Computed values

Task: estimate the DFT (r2SCAN) result for a (100) slab of cubic Sr₃Nb₄O₁₂ in #229.
Answer: γ_surf 1.1 J/m^2

Task: estimate the DFT (r2SCAN) result for triclinic CoHg₈As₇P₈ in #1.
Answer: volumetric mass density 6.94 g/cc, ΔE vs. competing phases 172 meV per atom and cohesion energy 2.23 eV atom⁻¹

Task: estimate the DFT (r2SCAN) result for a (10-12) slab of C14 Ti₂Ni₃Si.
Answer: γ_surf 2.3 J/m^2

Q: What does DFT (r2SCAN) give for a (01-12) slab of rhombohedral Sr₃PbNiO₆ in #167?
A: The γ_surf is 0.6 J/m^2.

Q: What does DFT-PBEsol give for ZrTaSi in Pnma?
A: The volume per atom is 18 A^3/atom.

Task: estimate the DFT (r2SCAN) result for tetragonal HfMo₂Al₄ in #139.
Answer: mean formation energy of a set of vacancies 2.06 eV

Task: estimate the DFT (r2SCAN) result for M-fergusonite DyTaO₄ (remark: 4f levels left out).
Answer: calculated energy gap 4.7 eV

Task: estimate the r²SCAN+rVV10 result for a (100) slab of cubic Ba₃BiO in #221.
Answer: γ_surf 0.5 J/m^2

Q: What does DFT (r2SCAN) give for Y5Si4 in P41212?
A: The volume per atom is 23 A^3/atom.

Q: What does hybrid DFT (HSE06) give for tetragonal Ba₁₅Cu₃₂SnO₃₂ in #119?
A: The calculated band-gap energy (incl. SOC) is 2.65 eV, the volumetric mass density is 5.92 g/cc and the ΔE vs. competing phases is 38 meV per atom.

Task: estimate the DFT (r2SCAN) result for cubic Y₈MnNi₈Bi₇ in #216.
Answer: volume per atom 22 A^3/atom

Q: What does hybrid DFT (HSE06) give for Ca13Nb3Si8O36 in P1?
A: The calculated energy gap is 2.0 eV.

Task: estimate the DFT (r2SCAN) result for tetragonal Be₁₅CdSn₁₆P₃₂ in #81.
Answer: magnetic moment per atom 0.0 Bohr magnetons per atom

Task: estimate the DFT (r2SCAN) result for tetragonal NaRhBi in #129.
Answer: volumetric mass density 8.01 g/cc, ΔE vs. competing phases 25 meV per atom, cohesion energy 3.22 eV atom⁻¹ and DOS at EF 0.75 per eV per atom

Q: What does r²SCAN+rVV10 give for a (1-11) slab of triclinic Cu₂ZnSiTeS₃ in #1?
A: The IE (semilocal DFT) is 5.40 eV and the E_vac − E_CBM (semilocal DFT) is 3.78 eV.

Q: What does r²SCAN+U give for rhombohedral Li₂MnTeO₆ in #146?
A: The volumetric mass density is 5.17 g/cc and the ΔE vs. competing phases is 73 meV per atom.

Q: What does r²SCAN+U give for orthorhombic LiNiSnO₄ in #74?
A: The magnetic moment per atom is 0.1 Bohr magnetons per atom.

Task: estimate the DFT (r2SCAN) result for La3Mg4Si4 in Immm.
Answer: ΔHf -0.5 eV atom⁻¹

Task: estimate the DFT (r2SCAN) result for a (130) slab of orthorhombic MoZn₅ in #65.
Answer: vacuum work function 4.3 eV

Task: estimate the hybrid DFT (HSE06) result for tetragonal PrSeF in #129 (remark: 4f levels left out).
Answer: calculated energy gap 1.7 eV

Task: estimate the hybrid DFT (HSE06) result for trigonal AgPt₂Se₃ in #164.
Answer: calculated smallest direct gap 0.68 eV and calculated band-gap energy (incl. SOC) 0.50 eV

Task: estimate the hybrid DFT (HSE06) result for rutile GeO2 in P42/mnm.
Answer: calculated smallest direct gap 3.74 eV and calculated band-gap energy (incl. SOC) 3.74 eV
Measurements on GeO2 (P42/mnm) find a band gap of 4.68 eV (rutile, 10 K, optical absorption).

Task: estimate the rev-vdW-DF2 result for trigonal Sb₄As₂Se₃ in #164.
Answer: volume per atom 26 A^3/atom

Task: estimate the hybrid DFT (HSE06) result for Ba2In2O5 in Ima2.
Answer: calculated smallest direct gap 2.29 eV, volumetric mass density 6.36 g/cc and ΔE vs. competing phases -6 meV per atom
Measurements on Ba2In2O5 (Ima2) find an optical gap of 2.94 eV (at an unstated temperature, by diffuse reflectance spectroscopy, on a polycrystal).